PET-MAD-S 1.6 (machine-learned potential) predicts that In2GaAl3Sb6 (Cm, no. 8) has a shear modulus (VRH average) of 24.46 GPa, an E_VRH of 62.57 GPa, a VRH Poisson's ratio of 0.279 and a theoretical Vickers hardness (H_v, empirical model) of 3.693 GPa.
PET-OMat-S+D3(BJ) (machine-learned potential) gives BiSbSeTe2 (R3m) a shear modulus (VRH average) of 18.29 GPa, an E_VRH of 46.96 GPa, a C11 of 64.93 GPa, a C12 of 20.31 GPa, a C13 of 26.64 GPa and a C33 of 50.31 GPa.
DFT-PBE gives SrPbTi2O6 (Fm-3m, no. 225) a shear modulus (VRH average) of 98.77 GPa, an E_VRH of 248.5 GPa, a maximum zone-centre phonon frequency ω_max of the modelled cell of 781.2 cm-1, a VRH Poisson's ratio of 0.258, a longitudinal acoustic velocity (polycrystalline average) of 6.809 km s⁻¹ and a polycrystalline transverse sound velocity of 3.890 km s⁻¹.
MACE-MPA-0 (machine-learned potential) gives LaSi2TaO8 (I-4m2, no. 119) a shear modulus (VRH average) of 68.93 GPa, an E_VRH of 183.3 GPa, a C11 of 314.2 GPa, a C12 of 57.02 GPa, a C13 of 123.6 GPa and a C33 of 414.4 GPa.
PET-OMAD-S (machine-learned potential) gives BaPd2PAs (P4/mmm, no. 123) a shear modulus (VRH average) of 28.73 GPa, an E_VRH of 73.94 GPa, a C11 of 133.4 GPa, a C12 of 28.96 GPa, a C13 of 40.67 GPa and a C33 of 61.55 GPa.
MACE-MPA-0 (machine-learned potential) predicts that LaYTaNbO8 (C2, no. 5) has a shear modulus (VRH average) of 56.41 GPa, an E_VRH of 147.9 GPa, a maximum zone-centre phonon frequency ω_max of the modelled cell of 770.9 cm-1, an enthalpy of mixing ΔH_mix from the C2 end members LaYNb2O8 and LaYTa2O8 of 1.448 meV atom⁻¹, a VRH Poisson's ratio of 0.311 and a longitudinal acoustic velocity (polycrystalline average) of 5.634 km s⁻¹.
SevenNet-l3i5 (machine-learned potential) predicts that MoW2O9 (Cmmm, no. 65) has a shear modulus (VRH average) of 98.03 GPa, an E_VRH of 243.4 GPa and a maximum zone-centre phonon frequency ω_max of the modelled cell of 974.9 cm-1.
PET-OMAD-S (machine-learned potential) gives ordered AlP0.8As0.2 (Imm2, no. 44) a shear modulus (VRH average) of 41.01 GPa, an E_VRH of 105.0 GPa, a VRH Poisson's ratio of 0.280, a theoretical Vickers hardness (H_v, empirical model) of 6.193 GPa, a longitudinal acoustic velocity (polycrystalline average) of 7.115 km s⁻¹ and a polycrystalline transverse sound velocity of 3.934 km s⁻¹.
SevenNet-l3i5 (machine-learned potential) predicts that ordered PbHf0.25Zr0.25Ti0.5O3 (I4mm, no. 107) has a shear modulus (VRH average) of 36.00 GPa, an E_VRH of 95.26 GPa, a maximum zone-centre phonon frequency ω_max of the modelled cell of 802.4 cm-1, an enthalpy of mixing ΔH_mix from the P4mm end members Pb2ZrTiO6 and Pb2HfTiO6 of 0.436 meV atom⁻¹, a VRH Poisson's ratio of 0.323 and a longitudinal acoustic velocity (polycrystalline average) of 4.114 km s⁻¹.
rigid-ion Morse (force field) gives ordered Ge0.5Si0.5O2 (P2_1/c, no. 14) a shear modulus (VRH average) of 152.8 GPa and an E_VRH of 390.1 GPa.
Experimentally, InSb (F-43m) has a shear modulus of 22.1 GPa (isotropic average of measured elastic constants), a Young's modulus of 61.9 GPa (zincblende, isotropic polycrystal average), a C11 of 69.18 GPa (single crystal, 0 K, ultrasonic pulses), a C12 of 36.7 GPa (single crystal, 298 K, adiabatic), a C44 of 30.2 GPa (ZnS type, single crystal, adiabatic) and a Poisson's ratio of 0.27 (sphalerite). DFT (LDA) predicts that zinc-blende InSb (F-43m, no. 216) (remark: doubtful) has a shear modulus (VRH average) of 13.80 GPa, an E_VRH of 37.68 GPa, a C11 of 61.14 GPa, a C12 of 39.11 GPa, a C44 of 16.05 GPa and a VRH Poisson's ratio of 0.365.
PET-OMat-S (machine-learned potential) gives FeCoPd2 (Pmmm) a shear modulus (VRH average) of 74.65 GPa, an E_VRH of 192.1 GPa, a VRH Poisson's ratio of 0.286, a longitudinal acoustic velocity (polycrystalline average) of 4.987 km s⁻¹, a polycrystalline transverse sound velocity of 2.728 km s⁻¹ and a Debye temperature (elastic) of 379.8 K.
MACE-MPA-0 (machine-learned potential) predicts that Cs2SnI6 (Fm-3m) has a shear modulus (VRH average) of 3.32 GPa, an E_VRH of 8.89 GPa, a C11 of 11.90 GPa, a C12 of 7.68 GPa, a C44 of 4.52 GPa and a VRH Poisson's ratio of 0.337.
PET-OMat-S (machine-learned potential) gives ordered In0.125Ga0.5Al0.375Sb (Pm, no. 6) a shear modulus (VRH average) of 26.43 GPa, an E_VRH of 66.06 GPa and a maximum zone-centre phonon frequency ω_max of the modelled cell of 308.1 cm-1.
SevenNet-l3i5 (machine-learned potential) predicts that BaCa2F6 (P-3m1, no. 164) has a shear modulus (VRH average) of 26.73 GPa, an E_VRH of 70.92 GPa, a C11 of 95.13 GPa, a C12 of 54.32 GPa, a C13 of 51.27 GPa and a C33 of 111.0 GPa.
PET-OMat-S (machine-learned potential) predicts that InGaNAs (P3m1, no. 156) has a shear modulus (VRH average) of 14.66 GPa, an E_VRH of 40.97 GPa, a C11 of 67.94 GPa, a C12 of 57.65 GPa, a C13 of 58.28 GPa and a C33 of 151.5 GPa.